SnMgSe2 (P4mm, no. 99), external pressure of 3 GPa by optB88-vdW -> calculated band gap 0.00 eV
NbMo3S8 (Imm2, no. 44), -2.4% strain along [100], no Poisson relaxation by GFN1-xTB (tight binding) -> calculated band gap 0.00 eV
TiO2 (Fd-3m, no. 227), (110) biaxial strain, ε = -0.75% by PBE0 -> calculated band gap 5.69 eV [measured: unstrained TiO2 (tetragonal): band gap 3.1 eV]
moschelite (HgI), -0.75% [100] uniaxial strain by HSE06@PBE -> calculated band gap 2.17 eV [measured: HgI (I4/mmm): band gap 2.37 eV (at 300 K, by optical absorption, on a single crystal)]
ZrSSe (P3m1, no. 156), +2.4% [11-20] uniaxial strain by DFT-PBEsol -> calculated band gap 0.35 eV [measured: unstrained ZrSSe (alloy, P-3m1): band gap 1.32 eV (optical absorption)]
HfSiC2 (P6_3mc, no. 186), (0001) biaxial strain, ε = +0.8% by DFT-PBEsol -> calculated band gap 1.10 eV
In4Ga2As3Sb3 (Amm2, no. 38), external pressure of 1.5 GPa by DFT-PBEsol -> calculated band gap 0.00 eV
TaNbAsP (Cm, no. 8), +2.4% [010] uniaxial strain by DFT-r2SCAN -> calculated band gap 0.00 eV
SnSi5Ge6 (P-4m2), +3.38% shear strain between [110] and [001] by HSE06@PBE -> calculated band gap 0.70 eV
ZrMoCN (P3m1, no. 156), -3% [0001] uniaxial strain by DFT (LDA) -> calculated band gap 0.00 eV
MgCdZn2S4 (Pm, no. 6) by DFT-PBEsol -> calculated band gap 2.06 eV
alpha-quartz SiO2, +2.25% [0001] uniaxial strain by GW (G0W0 from PBEsol) -> calculated band gap 8.81 eV [measured: unstrained SiO2 (hexagonal, P3121): band gap 8.9 eV (direct)]
ordered Ge0.5Si0.5O2 (C2, no. 5), external pressure of 12 GPa by DFT (LDA) -> calculated band gap 4.55 eV
ordered Ge0.25Si0.75O2 (Cmmm, no. 65) by HSE06@PBE -> calculated band gap 5.93 eV
MoSSe, 2D sheet, +3% in-plane biaxial strain by WC -> calculated band gap 1.15 eV
CrSnO4 (Cmmm, no. 65) by BLYP -> calculated band gap 0.00 eV
Y2ScAlO6 (R-3, no. 148) by HSE03 -> calculated band gap 5.88 eV
InGaAl2N4 (P1, no. 1) by HSE06@PBE -> calculated band gap 2.85 eV
Ba2LaSbO6 (R-3, no. 148), (0001) biaxial strain, ε = -1% by PBE0@PBE -> calculated band gap 6.43 eV
CdS (P-6m2, no. 187) by DFT-PBEsol -> calculated band gap 0.00 eV [measured: CdS (phase not stated): band gap 2.4 eV (bulk crystal)]
GaSbBN3 (P3m1, no. 156) by B3LYP -> calculated band gap 0.00 eV
cubic GeTe by optB88-vdW -> calculated band gap 0.51 eV [measured: GeTe (R3m): optical gap 0.8 eV (crystalline, approximate absorption edge, probably Burstein-shifted above the true gap)]
MnReS4 (P-1, no. 2), -2.25% [001] uniaxial strain by PBE+D3(BJ) -> calculated band gap 0.69 eV
NaAsF6 (Fm-3m, no. 225) by GW (G0W0 from PBE) -> calculated band gap 10.80 eV